DFT results

At the PBE level, Nb3WO8 in C2/m, No. 12 (uniaxial [010] strain of +0.75%) shows a total energy per atom referenced to zero strain of 0.758 meV per atom and a stress along the uniaxial loading direction (positive for tension) of 1.988 GPa.
According to HSE06@PBE, SnSi4 in Cm (+0.5% biaxial strain in the (010) plane) has a calculated direct gap E_g,dir of 1.033 eV.
According to PBE, HfNbC2 in P4/mmm, No. 123 ((001)-plane biaxial strain: +4.5%) (remark: without LO-TO splitting) has a maximum zone-center phonon frequency (no LO-TO splitting) of 642 1/cm.
According to PBE, WAs2 in I4/mmm, No. 139 has an enthalpy of formation of 0.2 eV atom⁻¹.
At the PBE level, ordered Ge1.5Si1.5N4 in C2, No. 5 (uniaxial [100] strain of +1%) shows a total energy per atom referenced to zero strain of 1.053 meV per atom and a stress along the uniaxial loading direction (positive for tension) of 3.311 GPa.
According to PET-OMat-S+D3(BJ) (machine-learned potential), ZrWAg2S4 in P3m1, No. 156 (under an applied pressure of 0.5 GPa) has an average volume per atom of 18 Å³ per atom.
According to PBE+D3(BJ), ordered MoS0.5Se1.5 in P3m1, No. 156 has an average volume per atom of 19 Å³ per atom.
At the PET-OMat-S (machine-learned potential) level, L12 SnPt3 in Pm-3m, No. 221 (remark: without LO-TO splitting) shows a maximum zone-center phonon frequency (no LO-TO splitting) of 166 1/cm.
According to PBE, GaB3As2Sb2 in P3m1, No. 156 (uniaxial [0001] strain of -1.6%) has a D(E) averaged from about 0.2 eV below to about 0.2 eV above E_F of 0.047 states/eV per atom.
At the PBEsol level, cubic perovskite LaAlO3 (uniaxial [110] strain of +1.5%) shows a calculated direct gap E_g,dir of 3.356 eV. Experiment gives unstrained LaAlO3 (R-3c) a band gap of 5.6 eV (single crystal, optical measurement).
At the r²SCAN+rVV10 level, tistarite (Ti2O3) shows a D(E) averaged from about 0.2 eV below to about 0.2 eV above E_F of 0.516 states/eV per atom.
According to SevenNet-0 (machine-learned potential), SbNbTe4 in Cmmm, No. 65 (remark: doubtful: it relaxed to a cell whose proportions differ from the given one's by over 8%) has an average volume per atom of 35 Å³ per atom.
According to PBE, Cd4AlVO8 in P2/m, No. 10 has an enthalpy of formation of -1.6 eV atom⁻¹.
At the PBE level, NaLaPd10 in P6/mmm, No. 191 shows a calculated VBM–CBM gap of 0.0 eV.
According to PET-OMat-S (machine-learned potential), NaRu3Si2 in P6/mmm has a second-order elastic constant C44 of 95.20 GPa.
According to SevenNet-l3i5 (machine-learned potential), HfVO4 in I-4m2 has a lowest optical phonon frequency at Γ (imaginary shown as negative) of -198.8 1/cm.